Calculated properties

Crystal & Symmetry & Case & Theory & Result & observed \\
\hline
CoNi3Ge2 & P4mm & +2.4% biaxial strain in the (001) plane & r²SCAN & V/N 12.2 Å^3/atom & - \\
YNi4B & P6/mmm, hexagonal & - & GGA-PBEsol & theoretical band gap 0.00 eV & band gap = 0 eV (a metal, no gap) \\